When Hf2Sn2S7Se (Cm, no. 8) (+2% (001) biaxial strain) is calculated with HSE06@PBE, the computed band gap Eg is 0.91 eV.

When ZrSiC2 (P63mc) is calculated with HSEsol, the computed band gap Eg is 1.24 eV.

When EuSnNP (P3m1) is calculated with DFT-PBE, the computed band gap Eg is 0.00 eV.

We ran B3PW91 on gallium monoarsenide (F-43m, no. 216) (in the unit cell of GaP) and found that its computed band gap Eg is 2.25 eV. As measured, unstrained GaAs (F-43m) has a band gap of 1.43 eV (bulk).

When BiSbTe3 (R3m, no. 160) is calculated with LDA (VWN), the computed band gap Eg is 0.21 eV.

We ran DFT-PBEsol on YSc2AlN4 (Pmm2, no. 25) and found that its computed band gap Eg is 0.23 eV.

When LuTa3O9 (P21/m, no. 11) (-1.5% (100) biaxial strain) is calculated with HSE06@PBE, the computed band gap Eg is 5.47 eV.

We ran DFT-PBEsol on β-cristobalite silicon(IV) oxide (Fd-3m, no. 227) (+0.5% (111) biaxial strain) and found that its computed band gap Eg is 5.45 eV. Experiment gives unstrained SiO2 (phase not stated) a band gap of 9.0 eV (300 K).

When Ta3VO10 (Pm) (at 10 GPa) is calculated with DFT-PBEsol, the computed band gap Eg is 1.55 eV.

When GeSi5N8 (Pm) is calculated with PBE0@PBE, the computed band gap Eg is 6.17 eV.

When Sn2GeSiO8 (Pm) (+1.5% biaxial strain in the (001) plane) is calculated with GW (G0W0@PBE), the computed band gap Eg is 3.09 eV.

When ZrTaTi2Si4 (Cmmm) is calculated with DFT (LDA), the computed band gap Eg is 0.00 eV.

When GaAl2As3 (I-4m2, no. 119) (-1% (001) biaxial strain) is calculated with GW (G0W0@PBE), the computed band gap Eg is 1.97 eV.

When Sn4S5Se3 (R3m) (+0.8% biaxial strain in the (0001) plane) is calculated with HSE06@PBE, the computed band gap Eg is 1.26 eV. In experiments on unstrained SnS1.25Se0.75 (alloy, P-3m1), the optical gap is 1.71 eV (300 K, piezoreflectance).

When Y6ScGaN8 (C2/m) is calculated with DFT-PBEsol, the computed band gap Eg is 0.26 eV.

When BaSr2P2O8 (R-3m, no. 166) (+4.5% (0001) biaxial strain) is calculated with RPBE, the computed band gap Eg is 5.00 eV.